Simulation summary

Calculations on Zr3Hf3N8 (space group R-3m) with PET-OMat-S (machine-learned potential) yield an atomic volume of 13.5 Å^3/atom. With PBE, we obtain for CuPt-type Ga0.5In0.5As (remark: without LO-TO splitting) a highest-frequency Γ mode without LO–TO splitting of 241 cm⁻¹. With PBE, we obtain for Co3CdN (space group Pm-3m) an atomic volume of 11.5 Å^3/atom. As measured, it has a volume of 11.34 Å³/atom (diffraction). With PBE+D4, we obtain for a sheet of BiSbSeTe2 an average in-plane Young's modulus Y2D of 57.67 N/m. With MACE-MPA-0 (machine-learned potential), we obtain for omeiite (OsAs2) (biaxially strained by +0.5% in the (010) plane) an atomic volume of 17.3 Å^3/atom. Experiment gives unstrained OsAs2 (Pnnm) a volume of 16.66 Å³/atom (298 K, diffraction). Calculations on RbCsClI (space group P4mm) with PBEsol yield an effective mass of electrons of 0.38 m0. With PBE, we obtain for orthorhombic ScGdO3 (biaxially strained by +1% in the (001) plane) a lattice constant a of 5.841 Å, a lattice constant b of 8.105 Å, a c-axis lattice parameter of 5.472 Å, a mass density of 6.415 g/cc, an average nearest-neighbor distance ⟨dNN⟩ of 2.148 Å and a min. Gd–1NN distance of 2.270 Å. When ScGdO3 (orthorhombic perovskite, Pnma) is measured, a = 5.745, b = 7.931, c = 5.481 Å (Pnma setting, powder X-ray diffraction, on the paper's own axes). When unstrained ScGdO3 (perovskite, Pnma) is measured, the density is 6.638 g/cm³ (from unit-cell volume). Calculations on KLaTi2O6 (space group Amm2) with PBE (remark: without LO-TO splitting) yield a highest-frequency Γ mode without LO–TO splitting of 709 cm⁻¹. With r2SCAN, we obtain for ordered HgSe0.5Te0.5 (space group R3m) (in the Cd2SeTe lattice) a lowest q = 0 optical phonon frequency ν_opt (minus sign if imaginary) of 15.64 cm⁻¹. Calculations on KRbH4N2 (space group Pm) (uniaxially strained by +1.5% along [100], zero transverse strain) with PBE+D3(BJ) (remark: doubtful) yield a hole effective mass (harmonic mean over directions) of 1.568 m0. Calculations on Sn2RbN3O12 (space group R-3) with MS2 yield an effective mass of electrons of 0.68 m0. Calculations on ordered Sn0.25Si0.75O2 (space group Cmmm) with HSE06@PBE yield a calculated minimum direct energy gap of 5.360 eV. With PBEsol, we obtain for CdPbSSe (space group R3m) an atomic volume of 23.9 Å^3/atom. With optB88-vdW, we obtain for WO3 (space group P4/nmm) an incompressibility of 168 GPa. Measurements on WO3 (P21/c) find a bulk modulus of 27 GPa. With PBE, we obtain for CaSr2O3 (space group P-3m1) (+2.4% (0001) biaxial strain, out-of-plane dimension fixed) a lowest q = 0 optical phonon frequency ν_opt (minus sign if imaginary) of 86.10 cm⁻¹, a relative permittivity εr (electronic contribution, averaged over directions) of 3.808, an orientationally averaged refractive index in the long-wavelength limit of 1.951 and an extraordinary minus ordinary refractive index of -0.011. Calculations on C3Si (space group P3m1) with LAK yield a ΔEf of 0.44 eV atom⁻¹. Calculations on W2CGe (space group P63/mmc) with rVV10 yield a near-Fermi-level density of states (DOS, window half-width ≈ 0.2 eV) of 0.474 states/eV per atom. With PBEsol+D3, we obtain for BiK4SbO5 (space group Amm2) an atomic volume of 21.1 Å^3/atom. With WC, we obtain for CaGa2C2 (space group P2/m) a near-Fermi-level density of states (DOS, window half-width ≈ 0.2 eV) of 0.321 states/eV per atom. With rev-vdW-DF2, we obtain for InBNAs (space group P3m1) a near-Fermi-level density of states (DOS, window half-width ≈ 0.2 eV) of 0.404 states/eV per atom. Calculations on Al3ScO6 (space group Cm) (biaxially strained by +1.2% in the (100) plane) with CHGNet 0.3.0 (machine-learned potential) yield an atomic volume of 10.7 Å^3/atom. Calculations on Ni3Co3FeMn (space group P-4m2) with PBEsol yield a near-Fermi-level density of states (DOS, window half-width ≈ 0.2 eV) of 1.163 states/eV per atom, a spin polarization ratio near the Fermi energy of -3.51 % and a highest spin moment of any atom of 2.755 μ_B. With PBEsol, we obtain for NbVO4 (space group P-4m2) (pressurized to 4 GPa) an atomic volume of 9.6 Å^3/atom. Calculations on a freestanding sheet of NbTaPdSe6 with LDA yield an electron work function of 5.35 eV. Calculations on SnZrS3Se (space group P3m1) (biaxially strained by +0.75% in the (0001) plane) with r²SCAN+rVV10 yield an effective mass of electrons of 0.59 m0. Calculations on Ba2NF (space group P-3m1) with PBE yield an atomic volume of 23.1 Å^3/atom. Calculations on In2GaAlO6 (space group R3) (+3% shear strain between [11-20] and [1-100]) with SevenNet-0 (machine-learned potential) yield an E_strain of 2.403 meV atom⁻¹ and a shear stress of 2.289 GPa. Calculations on ZnS (space group P63mc) (relaxed from P63mc polymorph 1) with WC yield a ΔEf of -0.91 eV atom⁻¹. When ZnS (F-43m) is measured, the formation enthalpy is -206 kJ/mol (298 K, thermochemical tables). Calculations on MoHfN2 (space group P-3m1) (biaxially strained by -1.6% in the (11-20) plane) with r2SCAN yield a strain perpendicular to the (11-20) plane of 1.269 %. With PBE, we obtain for C54 TiSi2 (space group Fddd) (+2% (001) biaxial strain, out-of-plane dimension fixed) a near-Fermi-level density of states (DOS, window half-width ≈ 0.2 eV) of 0.375 states/eV per atom, an E_strain of 10.81 meV atom⁻¹ and a mean biaxial stress (tension positive) of 6.083 GPa. Calculations on SnZrBa2O6 (space group P4/mmm) with MACE-MPA-0 (machine-learned potential) yield a lowest q = 0 optical phonon frequency ν_opt (minus sign if imaginary) of 72.81 cm⁻¹. With SevenNet-l3i5+D3(BJ) (machine-learned potential), we obtain for Sr2HfTiO6 (space group I4/m) (remark: without LO-TO splitting) a highest-frequency Γ mode without LO–TO splitting of 815 cm⁻¹.